{"compound": "Al2BAs3", "space_group": "I-4m2, tetragonal", "system": "+0.75% biaxial strain in the (001) plane", "method": "DSH", "calculated minimum direct band gap [eV]": 1.576}
{"compound": "ordered Ge0.25Si0.75", "space_group": "Pmmn, orthorhombic", "system": "+1.5% biaxial strain in the (001) plane", "method": "MN12-SX", "calculated minimum direct band gap [eV]": 1.029}
{"compound": "BiNbO4", "space_group": "C2/c, monoclinic", "system": "+2% biaxial strain in the (001) plane, other dimensions held", "method": "MS1", "calculated minimum direct band gap [eV]": 3.069, "measured": "unstrained BiNbO4 (P-1): band gap 3.36 eV (powder, diffuse reflectance)"}
{"compound": "PbZnSSe", "space_group": "P63mc", "system": "at 2 GPa", "method": "HSE06", "calculated minimum direct band gap [eV]": 2.205}